Relaxed structures from a DFT study of In2O3 (Ia-3) with Se on 3.12% of the In sites (9.5×10²⁰ cm⁻³); periodic array of neutral dopants, site beside 6 O, at the undoped r2SCAN lattice

They can include metastable forms, forms that only their symmetry keeps from distorting, and reference structures, such as a clean host or a free molecule. Many lattices were held, and may come from another functional.

A doped cell (31 In, 48 O and 1 Se atoms), relaxed in r2SCAN on the undoped crystal's lattice:
80
Lattice="10.1568 0 0 0 10.1568 0 0 0 10.1568" pbc="T T T"
In 0.007 0.007 0.003
In 7.607 2.18 0.019
In 2.52 2.87 0.015
In 5.055 5.05 0.04
In 7.658 7.296 0.016
In 5.074 10.139 0.013
O 3.654 1.336 0.975
O 6.492 3.732 0.996
O 1.438 6.414 0.954
O 8.738 8.836 0.976
O 9.187 1.432 1.34
O 0.951 3.665 1.332
O 6.063 6.498 1.278
O 4.106 8.723 1.333
O 6.413 0.962 1.431
O 3.727 4.093 1.447
O 8.826 6.052 1.432
O 1.343 9.183 1.423
In 5.078 2.533 2.221
In 0.012 7.622 2.199
In 2.874 0 2.539
In 7.965 0 2.539
In 2.177 5.078 2.539
In 7.293 5.078 2.539
In 0.012 2.535 2.879
In 5.078 7.624 2.858
O 8.826 4.104 3.647
O 3.727 6.064 3.631
O 6.413 9.195 3.648
O 1.343 0.974 3.655
O 4.106 1.434 3.746
O 0.951 6.492 3.746
O 9.187 8.725 3.739
O 6.063 3.658 3.801
O 8.738 1.321 4.102
O 1.438 3.742 4.125
O 6.492 6.424 4.082
O 3.654 8.821 4.104
In 5.055 5.106 5.038
In 5.074 0.018 5.065
In 2.541 2.202 5.084
In 7.658 2.861 5.062
In 10.149 5.065 5.097
In 2.52 7.287 5.063
In 7.607 7.977 5.06
In 0.007 10.15 5.075
O 6.482 1.414 6.074
O 3.74 3.733 6.062
O 8.66 6.407 6.054
O 1.409 8.805 6.052
O 0.97 1.425 6.417
O 9.187 3.607 6.38
O 4.111 6.5 6.405
O 6.044 8.769 6.405
O 3.723 0.959 6.504
O 1.331 6.047 6.507
O 8.808 9.18 6.499
O 6.545 4.235 6.644
In 5.039 2.487 7.32
In 10.139 7.611 7.288
In 2.173 0 7.618
In 7.283 0 7.618
In 2.885 5.078 7.618
Se 7.825 5.078 7.618
In 10.139 2.545 7.947
In 5.039 7.67 7.915
O 6.545 5.922 8.591
O 8.808 0.977 8.736
O 1.331 4.11 8.728
O 3.723 9.198 8.731
O 6.044 1.388 8.83
O 4.111 3.656 8.83
O 0.97 8.732 8.818
O 9.187 6.55 8.855
O 1.409 1.352 9.183
O 8.66 3.749 9.181
O 3.74 6.424 9.173
O 6.482 8.743 9.161
In 10.149 5.092 10.138
In 2.541 7.955 10.151

A doped cell (31 In, 48 O and 1 Se atoms), relaxed in r2SCAN on the undoped crystal's lattice:
80
Lattice="10.1568 0 0 0 10.1568 0 0 0 10.1568" pbc="T T T"
Se 0 0 0
In 5.078 0 0
In 7.612 2.196 0.005
In 2.543 2.886 0.021
In 0 5.078 0
In 5.078 5.078 0
O 8.795 8.864 0.894
O 3.667 1.345 0.963
O 6.513 3.742 0.973
O 1.42 6.448 0.973
O 9.263 1.362 1.293
O 0.963 3.667 1.345
O 6.047 6.519 1.331
O 4.072 8.743 1.346
O 6.448 0.973 1.42
O 3.737 4.113 1.43
O 8.811 6.084 1.414
O 1.293 9.263 1.362
In 5.086 2.549 2.204
In 0.005 7.612 2.196
In 2.886 0.021 2.543
In 2.204 5.086 2.549
In 7.277 5.091 2.54
In 7.961 10.151 2.545
In 0.021 2.543 2.886
In 5.066 7.617 2.879
O 8.826 4.11 3.638
O 6.415 9.184 3.644
O 1.345 0.963 3.667
O 4.113 1.43 3.737
O 6.054 3.658 3.737
O 3.737 6.054 3.658
O 0.973 6.513 3.742
O 9.184 8.737 3.709
O 8.743 1.346 4.072
O 1.43 3.737 4.113
O 6.499 6.419 4.102
O 3.638 8.826 4.11
In 0 0 5.078
In 5.078 0 5.078
In 2.549 2.204 5.086
In 7.617 2.879 5.066
In 0 5.078 5.078
In 5.078 5.078 5.078
In 2.54 7.277 5.091
In 7.608 7.953 5.071
O 6.519 1.331 6.047
O 8.727 6.42 6.044
O 3.658 3.737 6.054
O 1.414 8.811 6.084
O 0.973 1.42 6.448
O 9.184 3.644 6.415
O 4.102 6.499 6.419
O 6.044 8.727 6.42
O 3.742 0.973 6.513
O 6.419 4.102 6.499
O 1.331 6.047 6.519
O 8.812 9.194 6.489
In 5.091 2.54 7.277
In 10.136 7.614 7.271
In 2.196 0.005 7.612
In 2.879 5.066 7.617
In 7.953 5.071 7.608
In 7.271 10.136 7.614
In 10.151 2.545 7.961
In 5.071 7.608 7.953
O 1.346 4.072 8.743
O 6.42 6.044 8.727
O 3.709 9.184 8.737
O 8.864 0.894 8.795
O 6.084 1.414 8.811
O 4.11 3.638 8.826
O 9.194 6.489 8.812
O 0.894 8.795 8.864
O 8.737 3.709 9.184
O 3.644 6.415 9.184
O 6.489 8.812 9.194
O 1.362 1.293 9.263
In 7.614 7.271 10.136
In 2.545 7.961 10.151

A doped cell (31 In, 48 O and 1 Se atoms), relaxed in r2SCAN on the undoped crystal's lattice:
80
Lattice="10.1568 0 0 0 10.1568 0 0 0 10.1568" pbc="T T T"
In 0.022 0.005 0.024
In 5.088 0.005 0.007
In 7.648 2.167 0.031
In 2.543 2.886 0.004
In 5.067 5.067 0.019
In 2.554 7.954 0.016
O 3.665 1.348 0.973
O 6.503 3.748 0.965
O 1.438 6.412 0.969
O 8.744 8.826 0.99
O 6.069 6.513 1.246
O 4.114 8.743 1.329
O 6.429 0.974 1.434
O 9.209 1.383 1.381
O 1.003 3.649 1.363
O 3.751 4.112 1.433
O 8.826 6.06 1.427
O 1.348 9.171 1.45
In 5.088 2.545 2.201
In 0.004 7.608 2.209
In 2.877 0.015 2.538
In 2.188 5.07 2.533
In 7.301 5.077 2.512
In 7.97 10.146 2.548
In 5.075 7.635 2.838
In 0.029 2.516 2.878
O 8.84 4.107 3.641
O 3.718 6.086 3.613
O 6.396 9.211 3.641
O 1.343 0.956 3.681
O 4.104 1.454 3.74
O 6.068 3.672 3.767
O 0.924 6.468 3.77
O 9.167 8.685 3.773
O 8.741 1.306 4.121
O 1.463 3.725 4.126
O 6.496 6.44 4.055
O 3.646 8.833 4.1
In 7.656 2.868 5.045
In 5.037 5.118 5.01
In 5.063 0.043 5.056
In 2.541 2.19 5.101
In 0.028 4.994 5.103
In 2.495 7.307 5.05
In 7.55 7.988 5.06
In 10.155 10.137 5.096
O 6.491 1.424 6.07
O 3.73 3.745 6.053
O 1.409 8.812 6.082
O 8.354 6.272 6.254
O 0.958 1.421 6.438
O 9.189 3.598 6.367
O 4.06 6.525 6.384
O 6.021 8.797 6.397
O 3.731 0.975 6.512
O 6.502 4.306 6.521
O 1.252 6.06 6.511
O 8.796 9.08 6.5
In 5.059 2.509 7.31
In 0.009 7.628 7.356
Se 7.756 5.161 7.513
In 2.181 0.022 7.638
In 2.888 5.096 7.605
In 7.284 10.152 7.622
In 5.017 7.696 7.901
In 10.136 2.554 7.982
O 6.501 6.064 8.444
O 8.825 0.901 8.728
O 1.391 4.128 8.724
O 3.727 9.215 8.74
O 6.064 1.413 8.825
O 4.149 3.678 8.814
O 9.18 6.537 8.851
O 0.995 8.737 8.852
O 1.427 1.352 9.202
O 3.734 6.438 9.167
O 6.479 8.772 9.165
O 8.891 3.592 9.373
In 0.001 5.066 10.151
In 7.664 7.314 10.153
